InScYN3 (I4mm), (110) surface, 9.5 Å thick layer
functional: PBE
calculated direct gap E_g,dir: 0.762 eV

wurtzite AlP (P63mc)
functional: HSE06
calculated direct gap E_g,dir: 3.160 eV
measured: AlP (zincblende, F-43m): smallest direct gap 3.63 eV (at zone centre, extrapolated to 0 K)

K5RbCl6 (C2/m), (010) surface, 13.4 Å thick layer
functional: PBEsol
calculated direct gap E_g,dir: 4.399 eV

MgSiO3 (C2/m), (100) surface, 12.6 Å thick layer
functional: PBE
calculated direct gap E_g,dir: 4.617 eV
measured: bulk MgSiO3 (enstatite, Pbca): band gap 8.8 eV (300 K, normal-incidence specular reflectance)

InSb, (110) surface, 18.4 Å thick layer
functional: PBEsol
calculated direct gap E_g,dir: 0.348 eV
measured: bulk InSb (sphalerite, F-43m): band gap 0.18 eV (at Γ)

KCsBr2 (P-3m1), (11-20) surface, 9.4 Å thick layer
functional: PBEsol
calculated direct gap E_g,dir: 4.064 eV

litharge (PbO), sheet, number of layers: 1
functional: HSE06@PBE
calculated direct gap E_g,dir: 3.633 eV
measured: bulk PbO (P4/nmm): smallest direct gap 2.84 eV (300 K, optical absorption)

Ga2PAs (P3m1)
functional: LDA
calculated direct gap E_g,dir: 0.845 eV
measured: GaP0.5As0.5 (alloy, F-43m): smallest direct gap 2.04 eV (polycrystal, 1e+17 carriers per cm³, 300 K, electroreflectance)

Sn4SSe2Te (Pm), sheet, number of layers: 1
functional: rev-vdW-DF2
calculated direct gap E_g,dir: 0.990 eV

rhombohedral BiAlO3 (R3c), (11-20) surface, 5.4 Å film
functional: PBEsol
calculated direct gap E_g,dir: 2.485 eV

3R-MoSe2 (R3m)
functional: HSEsol
calculated direct gap E_g,dir: 2.107 eV
measured: MoSe2 (P63/mmc): smallest direct gap 1.54 eV (spectroscopic ellipsometry)

CsI3 (Pnma), (001) surface, 15.7 Å thick layer
functional: HSE06
calculated direct gap E_g,dir: 2.852 eV
measured: bulk CsI3 (Pnma): band gap 1.79 eV (single crystal)

Na5SrCaP3 (I-4m2)
functional: PBE
calculated direct gap E_g,dir: 0.812 eV

MoWS2Se2 (Cm), sheet, 2-layer slab
functional: HSE06@PBE
calculated direct gap E_g,dir: 2.046 eV
measured: MoWS2Se2 (alloy, P63/mmc): optical gap 1.74 eV (nanostructure, UV-Vis absorbance)

wurtzite CdO (P63mc)
functional: HSE06
calculated direct gap E_g,dir: 1.122 eV
measured: CdO (rock salt, Fm-3m): smallest direct gap 2.3 eV

AlGaO3, (100) film, about 12 Å thick, orientation given in the ordered crystal's axes, with indium in place of the outermost aluminum
functional: HSE06@PBE
calculated direct gap E_g,dir: 3.987 eV